DFT results

Li2InBS4 (I-4)
functional: PET-OMAD-S (machine-learned potential)
cell volume per atom: 18 A^3/atom

intermetallic ZrRhAl5 (P4/mmm)
functional: HSEsol
computed band gap: 0.0 eV

Ca4AgTiN2 (calcium silver titanium nitride) (Amm2)
functional: LDA
remark: doubtful: it includes the strain energy of another functional's geometry
heat of formation: -0.6 eV per atom

Cu2CdSnS2Se2 (P1)
functional: PBE0
computed band gap: 1.6 eV

L12 VCo3, biaxially strained by +1% in the (111) plane
functional: MEAM (force field)
E_strained − E_unstrained: 2.069 meV atom⁻¹
half-trace of the in-plane stress tensor (compression negative): 2.911 GPa

Pt2AgCu2In (P3m1)
functional: PBEsol
heat of formation: -0.1 eV per atom

PtTl2F6 (P-3m1)
functional: LDA
elastic constant C33: 67.87 GPa
elastic constant C44: 18.93 GPa
Poisson's ratio (Hill): 0.365
longitudinal wave velocity of the polycrystalline aggregate: 2.908 km s⁻¹
isotropic aggregate V_S: 1.341 km s⁻¹
elastic Debye temperature θ_D: 185.1 K

CuAl3P2Se2 (P-4m2)
functional: r²SCAN
elastic constant C13: 62.59 GPa
elastic constant C33: 113.2 GPa
elastic constant C44: 49.64 GPa
Poisson's ratio (Hill): 0.291
longitudinal wave velocity of the polycrystalline aggregate: 6.096 km s⁻¹
isotropic aggregate V_S: 3.310 km s⁻¹

Ag2AuCu5 (Immm)
functional: r²SCAN
heat of formation: 0.0 eV per atom

WNb3S4Se2Te2 (P3m1)
functional: rev-vdW-DF2
cell volume per atom: 21 A^3/atom

K2Ba2SbBi (P4mm)
functional: LDA
computed band gap: 0.5 eV

LaIrSi2 (Cmcm)
functional: HSE06
DOS near E_F (about ±0.2 eV): 0.399 states/eV per atom

C2H18CdN2O12S2 (P-1)
functional: PET-OMat-S+D3(BJ) (machine-learned potential)
cell volume per atom: 9 A^3/atom
experiment: volume = 9.09 Å³/atom (293 K, diffraction)

Hf2TiGeO8 (Cmmm)
functional: MACE-MPA-0 (machine-learned potential)
cell volume per atom: 11 A^3/atom

AgAuGaBO4 (I-4)
functional: MS1
remark: doubtful: it includes the strain energy of another functional's geometry
heat of formation: -1.1 eV per atom

CsLiGeF6 (P312)
functional: PBEsol
ε(0): 5